Simulation summary

MgGeO2 (No. 6) / DFT (PBE) / ρ_calc 3.494 g/cm^3 / average nearest-neighbor distance ⟨dNN⟩ 1.957 angstrom / a 5.081 angstrom / b lattice parameter 3.298 angstrom / c 14.65 angstrom / lattice angle β of the conventional cell 92.81 °
SnSeTe (No. 156) / PBE+D3(BJ) / ρ_calc 6.636 g/cm^3 / average nearest-neighbor distance ⟨dNN⟩ 2.892 angstrom / a 4.117 angstrom / c 5.545 angstrom / mean bond length between the Sn site and its 6 nearest neighbours 2.912 angstrom
PtNi4Cu5 (No. 123) / DFT (PBEsol) / ρ_calc 10.90 g/cm^3 / average nearest-neighbor distance ⟨dNN⟩ 2.441 angstrom / a 2.873 angstrom / c 13.80 angstrom / mean distance between the Cu site and its first-shell neighbors 2.532 angstrom
Cd3B2Pb3C2 (P-6m2) / DFT (PBE) / ρ_calc 8.423 g/cm^3 / average nearest-neighbor distance ⟨dNN⟩ 2.421 angstrom / a 3.958 angstrom / c 14.60 angstrom / mean distance between the Pb site and its first-shell neighbors 2.490 angstrom
Ta6WB7 (No. 12) / DFT (r2SCAN) / ρ_calc 13.41 g/cm^3 / average nearest-neighbor distance ⟨dNN⟩ 2.270 angstrom / a 10.20 angstrom / b lattice parameter 4.569 angstrom / c 7.219 angstrom / lattice angle β of the conventional cell 98.11 °
Co (Fmmm) / DFT (PBE) (remark: not the ground state) / ρ_calc 8.861 g/cm^3 / average nearest-neighbor distance ⟨dNN⟩ 2.396 angstrom / a 2.602 angstrom / b lattice parameter 4.023 angstrom / c 4.220 angstrom / mean bond length between the Co site and its 14 nearest neighbours 2.597 angstrom [lab value: Co (hcp, P63/mmc): density 8.85 g/cm³ (298 K)]
BaTiO3 (Amm2) / DFT (PBEsol) / ρ_calc 6.057 g/cm^3 / average nearest-neighbor distance ⟨dNN⟩ 2.067 angstrom / a 3.956 angstrom / b lattice parameter 5.674 angstrom / c 5.696 angstrom / minimum nearest-neighbour distance for Ti 1.864 angstrom [lab value: a = 3.983, b = 5.675, c = 5.692 Å (neutron diffraction, on the paper's own axes); BaTiO3 (phase not stated): density 6.02 g/cm³ (with 0.45 wt% Fe2O3)]
Al3PNSb (P3m1) / DFT (PBE) / ρ_calc 3.526 g/cm^3 / average nearest-neighbor distance ⟨dNN⟩ 2.194 angstrom / a 3.717 angstrom / c 9.747 angstrom / mean bond length between the N site and its 4 nearest neighbours 2.107 angstrom
CaSrTi2O6 (P4/mmm) / DFT (PBEsol) / ρ_calc 4.574 g/cm^3 / average nearest-neighbor distance ⟨dNN⟩ 2.094 angstrom / a 5.475 angstrom / c 3.869 angstrom / mean bond length between the Ca site and its 12 nearest neighbours 2.729 angstrom
pyrite platinum diphosphide, -1.5% biaxial strain in the (001) plane / DFT (PBEsol) / ρ_calc 9.476 g/cm^3 / average nearest-neighbor distance ⟨dNN⟩ 2.235 angstrom / minimum first-shell coordination distance d_min of P 2.172 angstrom / maximum distance from P to its first-shell neighbors 2.383 angstrom / lattice strain Δd/d0 of the (001) planes 0.592 % [lab value: unstrained PtP2 (Pa-3): density 9.01 g/cm³ (298 K)]
Ga5AlP6 (No. 8) / DFT (PBE) / ρ_calc 3.723 g/cm^3 / average nearest-neighbor distance ⟨dNN⟩ 2.380 angstrom / a 14.44 angstrom / b lattice parameter 3.885 angstrom / c 9.277 angstrom / lattice angle β of the conventional cell 105.8 °
Hg2Pb (No. 227) / DFT (PBE) / ρ_calc 12.23 g/cm^3 / average nearest-neighbor distance ⟨dNN⟩ 3.256 angstrom / a 8.710 angstrom / mean bond length between the Hg site and its 6 nearest neighbours 3.079 angstrom
ordered Hf0.75Ti0.25S2 (No. 25) / DFT (PBE) / ρ_calc 4.383 g/cm^3 / average nearest-neighbor distance ⟨dNN⟩ 2.433 angstrom / a 3.601 angstrom / b lattice parameter 9.954 angstrom / c 8.877 angstrom / mean bond length between the S site and its 2 nearest neighbours 2.471 angstrom
CsKSn2Br6 (P4/mmm) / DFT (PBEsol) / ρ_calc 3.842 g/cm^3 / average nearest-neighbor distance ⟨dNN⟩ 3.115 angstrom / a 5.769 angstrom / c 11.54 angstrom / mean bond length between the Br site and its 2 nearest neighbours 2.885 angstrom
ordered In0.75Ga0.25As (No. 160) / DFT (r2SCAN) / ρ_calc 5.472 g/cm^3 / average nearest-neighbor distance ⟨dNN⟩ 2.571 angstrom / a 4.244 angstrom / c 41.67 angstrom / mean bond length between the As site and its 4 nearest neighbours 2.602 angstrom
OsFe2Pt (No. 123) / DFT (PBEsol) / ρ_calc 16.04 g/cm^3 / average nearest-neighbor distance ⟨dNN⟩ 2.597 angstrom / a 3.827 angstrom / c 3.513 angstrom / mean bond length between the Os site and its 12 nearest neighbours 2.634 angstrom
TiGaCl6 (No. 146) / rVV10 / ρ_calc 2.870 g/cm^3 / average nearest-neighbor distance ⟨dNN⟩ 2.419 angstrom / a 6.209 angstrom / mean bond length between the Ga site and its 6 nearest neighbours 2.444 angstrom
MgGeSSe (No. 160) / DFT (PBE) / ρ_calc 4.150 g/cm^3 / average nearest-neighbor distance ⟨dNN⟩ 2.680 angstrom / a 3.886 angstrom / c 19.09 angstrom / mean bond length between the Ge site and its 6 nearest neighbours 2.796 angstrom
orthorhombic germanium monotelluride / r²SCAN+rVV10 / ρ_calc 6.183 g/cm^3 / average nearest-neighbor distance ⟨dNN⟩ 2.841 angstrom / a 12.01 angstrom / b lattice parameter 4.184 angstrom / c 4.280 angstrom / minimum nearest-neighbour distance for Ge 2.841 angstrom [lab value: GeTe (R3m): density 6.19 g/cm³ (298 K)]
Ta2O5 (Cmcm) / PBE+D3(BJ) / ρ_calc 7.387 g/cm^3 / average nearest-neighbor distance ⟨dNN⟩ 1.902 angstrom / a 3.829 angstrom / b lattice parameter 10.08 angstrom / c 10.30 angstrom / mean bond length between the Ta site and its 5 nearest neighbours 1.970 angstrom [lab value: Ta2O5 (β, orthorhombic): density 8.18 g/cm³]
indium monotelluride (No. 225), +0.5% biaxial strain in the (001) plane / DFT-LDA / ρ_calc 7.122 g/cm^3 / average nearest-neighbor distance ⟨dNN⟩ 3.030 angstrom / minimum first-shell coordination distance d_min of Te 3.030 angstrom / maximum distance from Te to its first-shell neighbors 3.054 angstrom / lattice strain Δd/d0 of the (001) planes -0.302 % [lab value: unstrained InTe (tetragonal, I4/mcm): density 6.29 g/cm³]
PbSiAs2 (No. 156) / PBE+D3(BJ) / ρ_calc 5.649 g/cm^3 / average nearest-neighbor distance ⟨dNN⟩ 2.463 angstrom / a 3.883 angstrom / c 8.670 angstrom / mean distance between the As site and its first-shell neighbors 2.431 angstrom
Ti (Im-3m) / DFT (PBEsol) / ρ_calc 4.819 g/cm^3 / average nearest-neighbor distance ⟨dNN⟩ 2.777 angstrom / a 3.207 angstrom / mean bond length between the Ti site and its 8 nearest neighbours 2.777 angstrom [lab value: density 4.35 g/cm³ (β (bcc)), a = 3.32 Å (β, bcc, above 880 C)]
ScNbB4 (No. 47) / DFT (PBE) / ρ_calc 5.300 g/cm^3 / average nearest-neighbor distance ⟨dNN⟩ 2.015 angstrom / a 3.101 angstrom / b lattice parameter 3.397 angstrom / c 5.386 angstrom / mean bond length between the Nb site and its 12 nearest neighbours 2.467 angstrom
B1 zinc(II) oxide, -3% biaxial strain in the (110) plane / DFT (PBE) / ρ_calc 6.828 g/cm^3 / average nearest-neighbor distance ⟨dNN⟩ 2.104 angstrom / minimum first-shell coordination distance d_min of Zn 2.104 angstrom / maximum distance from Zn to its first-shell neighbors 2.171 angstrom / lattice strain Δd/d0 of the (110) planes 3.041 % [lab value: unstrained ZnO (rock salt, Fm-3m): density 6.91 g/cm³]
TaNbWC3 (P-62m) / DFT (PBE) / ρ_calc 11.54 g/cm^3 / average nearest-neighbor distance ⟨dNN⟩ 2.133 angstrom / a 5.273 angstrom / c 5.902 angstrom
LuYAl2O6 (P4/mmm) / DFT (PBEsol) / ρ_calc 6.927 g/cm^3 / average nearest-neighbor distance ⟨dNN⟩ 1.987 angstrom / a 3.674 angstrom / c 7.348 angstrom / mean bond length between the Lu site and its 12 nearest neighbours 2.594 angstrom
rock-salt lanthanum phosphide, +1.2% biaxial strain in the (001) plane / DFT (PBE) / ρ_calc 4.987 g/cm^3 / average nearest-neighbor distance ⟨dNN⟩ 3.014 angstrom / minimum first-shell coordination distance d_min of P 3.014 angstrom / maximum distance from P to its first-shell neighbors 3.063 angstrom / lattice strain Δd/d0 of the (001) planes -0.405 % [lab value: unstrained LaP (Fm-3m): density 5.22 g/cm³]
Sn4PbSTe4 (No. 160) / DFT (PBE) / ρ_calc 6.379 g/cm^3 / average nearest-neighbor distance ⟨dNN⟩ 3.080 angstrom / a 4.472 angstrom / c 55.22 angstrom / mean bond length between the Pb site and its 6 nearest neighbours 3.165 angstrom
perovskite KTO, -3% biaxial strain in the (001) plane / DFT (PBEsol) / ρ_calc 7.391 g/cm^3 / average nearest-neighbor distance ⟨dNN⟩ 2.109 angstrom / minimum first-shell coordination distance d_min of K 2.733 angstrom / maximum distance from K to its first-shell neighbors 2.792 angstrom / lattice strain Δd/d0 of the (001) planes 1.114 % [lab value: unstrained KTaO3 (cubic perovskite, Pm-3m): density 7.012 g/cm³]
V3AgZn8 (No. 123) / DFT (PBE) (remark: doubtful) / ρ_calc 7.475 g/cm^3 / average nearest-neighbor distance ⟨dNN⟩ 2.718 angstrom / a 3.877 angstrom / c 11.58 angstrom / mean bond length between the Ag site and its 12 nearest neighbours 2.764 angstrom
HfRu2NbO8 (No. 10) / DFT (PBEsol) / ρ_calc 7.413 g/cm^3 / average nearest-neighbor distance ⟨dNN⟩ 1.989 angstrom / a 4.644 angstrom / b lattice parameter 3.131 angstrom / c 9.268 angstrom / lattice angle β of the conventional cell 90.55 °